## zinc-blende SiGe
DFT-PBEsol results
theoretical smallest direct gap: 1.635 eV

## AlBN₂, (11-20) film, film thickness ~9 Å, {110}-oriented with respect to the parent cubic axes
PBE+D3(BJ) results
ionization energy: 5.01 eV

## TaMoN₂ (tantalum molybdenum nitride) in P3, neutral vacancy on the tantalum sublattice (6-fold site), supercell size: 36 atoms
DFT-r2SCAN results
mean outward shift of the defect site's first shell of neighbours: 0.069 Å
largest shift of a host atom: 0.110 Å

## intermetallic FeNi₆In in P4/mmm
MACE-MPA-0 (machine-learned potential) results
shear modulus (Hill average): 81.85 GPa
Young's modulus (Hill average): 212.3 GPa
elastic constant C11: 246.7 GPa
elastic constant C12: 137.0 GPa
elastic constant C13: 140.3 GPa
elastic constant C33: 241.5 GPa

## TiSiC2 in P3m1, Zr substituting for Ti (site 1 of 2), 1 in 8
SevenNet-0 (machine-learned potential) results
substitution energy: 0.69 eV

## CoNi₂Si₆ (cobalt nickel silicide) in P3̄m1, (101̄0) surface plane, 9.8 Å thin film
DFT-PBEsol results
surface energy: 1.81 J/m2

## BiSbSeTe₂ in R3m, sheet, N = 3 layers
r²SCAN+D3(BJ) results
remark: doubtful
ionization energy: 5.02 eV

## 6H-ZnS in P63mc, (10-10) surface, 11.1 Å film
HSE06@PBE results
theoretical band gap: 1.99 eV
lab value: bulk ZnS (6H, P63mc): band gap 3.84 eV

## Sb4S3Se3 in Pm
PBE+D3(BJ) results
formation energy: -0.32 eV/atom

## delafossite PdCoO₂, (112̄0) surface plane, 7.2 Å thin film
DFT-PBE results
surface energy: 1.47 J/m2

## Ti3Ag in Pm-3m, (111) surface, 11.7 Å film
DFT-PBEsol results
work function: 4.28 eV

## PdTa₂S₃Se₃ in Cm
PBE+D3(BJ) results
formation energy: -0.81 eV/atom

## zinc-blende germanium carbide in F4̄3m
GFN1-xTB (tight binding) results
volume: 12.4 Å³/atom

## Au3Cd2 in C2/m, (001) surface, 4.7 Å film
revPBE results
remark: doubtful
density of states within about 0.2 eV of the Fermi level: 0.248 states/eV per atom

## karrooite (magnesium dititanate) in Cmcm, (001) surface plane, 10.1 Å thin film
TPSS results
remark: doubtful: it includes the strain energy of another functional's geometry
surface energy: 1.24 J/m2

## In in I4/mmm, (001) surface, 11.2 Å film
r²SCAN+D3(BJ) results
remark: doubtful: it includes the strain energy of another functional's geometry
surface energy: 0.56 J/m2
lab value: In (I4/mmm): mean surface energy 0.674 J/m² (high temperature, near melting point)

## LiGaAsI in R3m, (112̄0) surface plane, 8.3 Å thin film
DFT-r2SCAN results
electron affinity: 3.64 eV

## Si₄Ge₃C in P4̄3m
DFT-PBE results
density of states within about 0.4 eV of the Fermi level: 0.096 states/eV per atom
highest zone-centre vibration of the computed cell: 547.0 cm⁻¹
energy of mixing from SiGe and SiC in the F-43m structure: 268.2 meV/atom

## tetragonal germanium disulfide in I4̄2d, (110) surface plane, 9.8 Å thin film
MS2 results
electron affinity: 4.52 eV

## MgCdHgTe₃ (magnesium cadmium mercury telluride) in Imm2, (010) surface plane, 9.2 Å thin film
DFT-PBEsol results
surface energy: 0.27 J/m2

## intermetallic Sr₂Pt₅Cd₅ in Amm2, neutral vacancy on the cadmium sublattice (next to 2 Cd and 6 Pt), supercell size: 36 atoms
DFT-PBEsol results
mean outward shift of the defect site's first shell of neighbours: -0.090 Å
largest shift of a host atom: 0.285 Å

## InGaN₂ (indium gallium nitride) in R3m, (112̄0) surface plane, 10.2 Å thin film
vdW-DF-cx results
theoretical band gap: 0.66 eV
lab value: In0.5Ga0.5N (alloy, wurtzite, P63mc): band gap 1.75 eV (film, 295 K, optical absorption)

## La₂YScO₆ (lanthanum yttrium scandium oxide) in R3
DFT-PBE results
density: 5.660 g/cm³
mean distance to the nearest neighbour: 2.200 Å
lattice constant a: 5.910 Å
lattice constant c: 14.77 Å
mean distance from Y to its 6 nearest neighbours: 2.268 Å
mean distance from La to its 6 nearest neighbours: 2.488 Å

## Al₃GaN₄ (aluminum gallium nitride) in Pm3̄m
DFT-HSE06 results
theoretical widest gap near the Fermi level: 3.285 eV
theoretical gap between filled and empty levels: 3.285 eV
lab value: Al0.75Ga0.25N (alloy, wurtzite, P63mc): band gap 5.25 eV (film, 300 K, deep-UV photoluminescence)